NaCl-type NaI
functional: DFT-LDA
heat of formation: -1.27 eV atom⁻¹
lab value: formation enthalpy -287.7 kJ/mol (compiled standard enthalpy)

KIn(TeO3)2 in Pnma
functional: PBE0
heat of formation: -1.35 eV atom⁻¹

parascandolaite (KMgF3)
functional: r²SCAN0
heat of formation: -3.65 eV atom⁻¹

YCl3 in C2/m, no. 12
functional: r²SCAN+D4
heat of formation: -2.67 eV atom⁻¹
lab value: formation enthalpy -1000 kJ/mol (monoclinic, 298 K)

alpha-ZrSi
functional: HSE06 hybrid DFT
heat of formation: -1.04 eV atom⁻¹
lab value: formation enthalpy -35.3 kcal/mol (B27, 298 K)

cubic RuSe2
functional: optB88-vdW
heat of formation: -0.42 eV atom⁻¹
lab value: formation enthalpy -175.3 kJ/mol (298 K)

ZrB12 in Fm-3m, no. 225
functional: PBE0
heat of formation: -0.21 eV atom⁻¹

rutile TiO2
functional: rev-vdW-DF2
heat of formation: -3.21 eV atom⁻¹
lab value: formation enthalpy -218 kcal/mol (rutile, 298 K)

chalcopyrite CuGaTe2
functional: DFT-LDA
heat of formation: -0.23 eV atom⁻¹
lab value: formation enthalpy -168.2 kJ/mol

defect chalcopyrite CdIn2Te4
functional: HSE06 hybrid DFT
heat of formation: -0.51 eV atom⁻¹

Sr3Cr2O8 in R-3m
functional: DFT-LDA
heat of formation: -2.80 eV atom⁻¹

sursassite (Mn2Al3Si3O11(OH)3)
functional: BEEF-vdW
heat of formation: -2.34 eV atom⁻¹

B2 IrAl
functional: B3LYP
heat of formation: -1.21 eV atom⁻¹
lab value: formation enthalpy -185 kJ/mol (give or take 0.018, by direct synthesis calorimetry)

GdNi in Cmcm, no. 63
functional: DFT (PBE)
heat of formation: -0.41 eV atom⁻¹
lab value: formation enthalpy -60 kJ/mol (by direct synthesis calorimetry)

Magnéli phase V5O9 in P-1, no. 2
functional: r2SCAN meta-GGA
heat of formation: -2.67 eV atom⁻¹
lab value: formation enthalpy -3393 kJ/mol (powder, 298.15 K, combustion calorimetry)

zircon DyVO4
functional: MS2
heat of formation: -3.11 eV atom⁻¹

CeRhIn5 in P4/mmm, no. 123
functional: DFT-LDA
heat of formation: -0.47 eV atom⁻¹

GdIn3 in Pm-3m
functional: PET-OMATPES (a learned potential that was trained on r²SCAN), at its own relaxed structure and not DFT's
heat of formation: -0.53 eV atom⁻¹

Pd2ZrIn in Fm-3m
functional: r²SCAN+D3
heat of formation: -0.77 eV atom⁻¹

VCo3 in P63/mmc
functional: AM05
heat of formation: -0.22 eV atom⁻¹

B1 CaTe
functional: revPBE+D3
heat of formation: -1.71 eV atom⁻¹
lab value: formation enthalpy -263.6 kJ/mol (B1, 298.15 K)

Cd2SnO4 in Pbam
functional: rev-vdW-DF2
heat of formation: -1.46 eV atom⁻¹

α-P4S3
functional: DFT (PBEsol)
heat of formation: -0.13 eV atom⁻¹
lab value: formation enthalpy -37 kcal/mol (298 K)

CsCl-type ZrCo
functional: vdW-DF-cx
heat of formation: -0.31 eV atom⁻¹
lab value: formation enthalpy -71.6 kJ/mol (298 K, direct synthesis calorimetry)